Simulation summary

| crystal | symmetry | system | functional | result | experiment |
|---|---|---|---|---|---|
| InGa4N5 | I-4 | - | GGA-PBEsol | ρ_calc 6.367 g cm⁻³; ⟨dNN⟩ 1.967 angstrom; a-axis length 7.252 angstrom; length of lattice vector c 4.600 angstrom; ⟨dNN⟩ (N site, 4-fold coordination) 1.991 angstrom | - |
| NaTlO | Pnma | at 8 GPa | r2SCAN meta-GGA | ρ_calc 8.790 g cm⁻³; ⟨dNN⟩ 2.349 angstrom; ⟨dNN⟩ (Tl site, 3-fold coordination) 2.441 angstrom | - |
| HfO4Ti | No. 7 | - | GGA-PBEsol | ρ_calc 7.054 g cm⁻³; ⟨dNN⟩ 1.932 angstrom; a-axis length 5.602 angstrom; unit-cell parameter b 4.721 angstrom; length of lattice vector c 5.637 angstrom; ∠(a, c) of the conventional cell 113.5 deg | HfO4Ti (Pbcn): density = 7.21 g/cm³ |
| AlCMn3 | No. 221 | - | GGA-PBE | ρ_calc 6.168 g cm⁻³; ⟨dNN⟩ 2.057 angstrom; a-axis length 3.800 angstrom; ⟨dNN⟩ (Mn site, 2-fold coordination) 1.900 angstrom | a = 3.869 Å (powder, X-ray diffraction) |